DFT results

Formula, Symmetry, System, measured, Functional, Remark, V/N [Å3/atom]
Cd2 Se1 Te1, P4/nmm, -, -, LDA, -, 24.2
B1 Hf1 Rh3, Pm-3m, -, -, PBEsol, -, 13.5
Hf3CdHg2Ga6, C2/m, at 6 GPa, -, PBEsol, -, 16.9
CsCl-type TlBr, Pm-3m, -, volume = 31.52 Å³/atom (diffraction), HSE06, -, 32.8
γ-Cu3Sn, -, -, "Cu3Sn (Cmcm): volume = 14.29 Å³/atom (293 K, diffraction)", BEEF-vdW, -, 15.1
Au3 Mg2 Pd1 Zn10, Cm, -, -, r2SCAN, -, 15.8
Ba1 Cl2 Hg1 O2 Pb1, Cm, -, -, MACE-MPA-0+D3(BJ) (machine-learned potential), -, 23.7
Au1 C2 Ge1 Mo4, P-6m2, -, -, LDA, -, 13.1
As1 Ga2 Sb1, Cm, Cm order with 54% unlike pairs, -, PBEsol, -, 25.5
Ga2 Hf1 Ni1, Cmcm, -, Ga2 Hf1 Ni1 (I4mm): volume = 15.16 Å³/atom (diffraction), r2SCAN, -, 15.0
Ag3 Ca4 Ge1, R-3m, at 3 GPa, -, PET-MAD-S 1.6 (machine-learned potential), -, 23.0
Al8 Co1 Ir1 Pt4, C2/m, -2.4% biaxial strain in the (010) plane, -, HSE06, -, 14.3
Ag6 Ca1 Ge2, P4/mmm, -, -, r²SCAN-L, -, 19.4
MoNi3, Pmmn, -2.4% biaxial strain in the (010) plane, unstrained MoNi3 (Pmmn): volume = 11.90 Å³/atom (diffraction), HSE06, -, 11.1
S1 Zn1, P42/mnm, -, "S1 Zn1 (10-layer polytype, P63mc): volume = 19.76 Å³/atom (diffraction)", r2SCAN, -, 20.5
B12 U1, Fm-3m, -, volume = 8.01 Å³/atom (diffraction), HSE06, -, 7.8
CoAu6Al, P4/mmm, -, -, PBEsol, not the ground state, 16.0
C1 Ge1 Si4, Imm2, +1.6% uniaxial strain along [010], -, PBEsol, -, 17.0
gamma-FeSi2, -, -, FeSi2 (P4/mmm): volume = 12.47 Å³/atom (diffraction), r2SCAN, -, 12.7
Nb1 O6 Pb2 Ta1, P4/mmm, at 8 GPa, -, r2SCAN, -, 12.9
Al6 Co1 Ge2, P-62m, P-62m order with 42% unlike pairs, -, MACE-MPA-0 (machine-learned potential), -, 16.6
VGe2, P6222, -, -, SCAN, -, 14.3
α-NbO2, I41/a, at 3 GPa, NbO2 (I41/a) at ambient pressure: volume = 11.59 Å³/atom (diffraction), PET-MAD-S 1.6 (machine-learned potential), -, 11.6
Ag1 Al1 O8 S2, C2/m, -, -, PBEsol, -, 12.5